Calculated properties

| Formula | Space group | Case | Functional | Remark | Result | measured |
|---|---|---|---|---|---|---|
| La2NiSb | Pnma | (101) surface | r²SCAN | - | work function 3.47 eV | - |
| trigonal ScMg2 | P-3m1 | - | r²SCAN | - | volume per atom 23.7 A^3/atom | - |
| rhombohedral ZrNI | R-3m | - | vdW-DF3-opt2 | - | mass per unit volume 6.16 g/cm^3; formation energy with respect to competing phases -120 meV atom⁻¹ | ZrNI (FeOCl type, Pmmn): density = 5.31 g/cm³ (X-ray density, X-ray powder diffraction) |
| orthorhombic Rb2Si3B2O10 | Fdd2 | fluorine dopant on an oxygen site (F_{O}) | the study of a defect (r²SCAN, against HSE06's band edges) | - | defect formation energy for a midgap Fermi level, minimized over the allowed atomic chemical potentials 0.30 eV | - |
| CaNdNi2 | P3m1 | - | r²SCAN | - | volume per atom 24.8 A^3/atom | - |
| ZnTe, doped with 10^19.8 cm⁻³ P, grown at 700 °C with anion share 0.6 | - | - | VASP (PBEsol with hybrid band edges) | - | log10 p (cm^-3) 19.79; EA − EV 0.0447 eV; log₁₀(compensating charge density/cm⁻³) 17.96; supersaturation of the dopant 0.621 eV | - |
| Pd3Te2 | Cmcm | (130) surface | r²SCAN | - | surface energy σ 0.53 J/m² | - |
| hexagonal TmAuO2 | P63/mmc | - | r²SCAN | - | volume per atom 15.7 A^3/atom | - |
| H2N–Si(O)(O)–NH–Si–OH dimers | - | - | r²SCAN ΔSCF with a full core hole | - | O 1s core-level shift -0.62 eV; Si 2p core-level shift of the right atom 1.34 eV | - |
| Si: the Si(001) surface with 3 Si added, structure e11867 | - | - | Our DFT code (PBEsol) | - | E − E_start 0.49 eV | - |
| tetragonal CaYAlO4 | I4mm | - | r²SCAN | - | self-trapping energy EST of a hole 0.39 eV; hole polaron level depth (ε_pol − E_VBM) 1.84 eV | - |
| Ge:P (30 nm, 2×10¹⁹ cm⁻³) on Ge:Ga (1×10¹⁷ cm⁻³) after 680 °C/1300 s annealing | - | - | VASP (LDA) | - | active surface dopant concentration Ns 1.76 10¹⁹ cm⁻³ | - |
| tetragonal La7Sn3C2 (001) | I4/mmm | - | RPBE | on (001), nearest to La and Sn | Ea(N2(g) dissociative adsorption, RPBE) 1.36 eV; RPBE transition-state energy for N2 dissociation 1.36 eV | - |
| tetragonal Th2Ge2As | I4/mmm | - | r²SCAN+rVV10 | - | ΔEf -1.01 eV/atom | - |
| [OV]⁰ point defect in the 3C polytype of SiC at (+1, +1, −1) percent strain | - | - | r²SCAN with broken-symmetry determinants | - | singlet–triplet splitting E(singlet) − E(triplet) 0.18 eV | - |
| CsAg3MgTe3 | Pmm2 | - | r²SCAN+rVV10 | - | volume per atom 29.8 A^3/atom | - |
| tetragonal PbSnF8 | I-4m2 | - | r²SCAN+rVV10 | - | volume per atom 12.2 A^3/atom | - |
| SnS:Na ([Na] = 10^19.8 cm⁻³, growth temperature 600 °C, anion share 1) | - | - | HSE (33% exact exchange) defect energies in mass action | - | log10 p (cm^-3) 19.83; log₁₀(compensating charge density/cm⁻³) 16.04; log₁₀(solubility/cm⁻³) 20.02; supersaturation of the dopant -0.0837 eV | - |
| orthorhombic CaHfO3 | Pnma | - | r²SCAN | - | volume per atom 12.7 A^3/atom | - |
| orthorhombic Na2PbCl4 | Pbam | - | r²SCAN+rVV10 | - | magnetic moment 0.00 μB/atom | - |
| rhombohedral Rh5Cu3 | R-3m | - | r²SCAN | - | magnetic moment 0.00 μB/atom | - |
| GaAs incorporating 50% GaP and 10^18.55 beryllium atoms per cm³, grown at 800 °C with anion share 0.57 under a hydrogen pressure of 10^−1 bar and subsequently heat-treated at 550 °C | - | - | HSE (33% exact exchange) defect and phase energies in mass action | - | supersaturation of the dopant -0.355 eV | - |
| CaThNi4 | P6/mmm | interstitial H | r²SCAN | - | single-atom hydrogen binding energy in the host 0.16 eV; ΔV on adding one H atom -1.1 Å3; net cell magnetic moment change ΔM for one added H atom 0.00 Bohr magnetons | - |
| trigonal TiNb7B8S8 | P3m1 | - | r²SCAN | - | mass per unit volume 5.12 g/cm^3; energy of cohesion 6.09 eV/atom; D(EF) 0.29 per eV per atom | - |
| rock-salt CsH | - | - | r²SCAN | - | volume per atom 32.5 A^3/atom | volume = 32.40 Å³/atom (diffraction) |
| rhombohedral KBa3SbO6 | R-3c | - | r²SCAN | - | mass per unit volume 5.79 g/cm^3; formation energy with respect to competing phases -73 meV atom⁻¹; energy of cohesion 4.88 eV/atom | - |
| ZnSe:Li ([Li] = 10^15.87 cm⁻³, growth temperature 1000 °C, anion share 0.45) | - | - | VASP (PBEsol) | in holes, at the solubility limit | log10 of the maximum achievable doping in cm⁻³ 18.98 | - |
| Nb3NiSi3 | Immm | - | r²SCAN | - | volume per atom 14.9 A^3/atom | - |
| monoclinic Rb4GeO4 | C2/c | interstitial hydrogen (H_{i}) | r²SCAN, against HSE06's band edges | - | donor level of interstitial hydrogen below the conduction-band minimum 1.12 eV; acceptor ionization energy 3.01 eV; depth of the deepest CTL from the closest band edge 1.12 eV | - |
| PdPtCu | P2/m | - | r²SCAN | - | volume per atom 14.0 A^3/atom | - |
| GaSb:Zn ([Zn] = 10^18.82 cm⁻³, growth temperature 400 °C, anion share 1) | - | - | VASP (PBEsol with hybrid band edges) | in holes, at the solubility limit | log10 of the maximum achievable doping in cm⁻³ 20.21 | - |
| orthorhombic AcNi2Al3 | Cmcm | - | PBE | - | volume per atom 17.9 A^3/atom | - |